Simulation summary

Calculations on delta-WN [P-6m2] with PBE yield a cell volume per atom of 10.4 A^3/atom. When WN (P-6m2) is measured, the volume is 10.23 Å³/atom (diffraction).
Calculations on orthorhombic W2Nb2C3N [Fmm2] with PBE yield a cell volume per atom of 10.9 A^3/atom.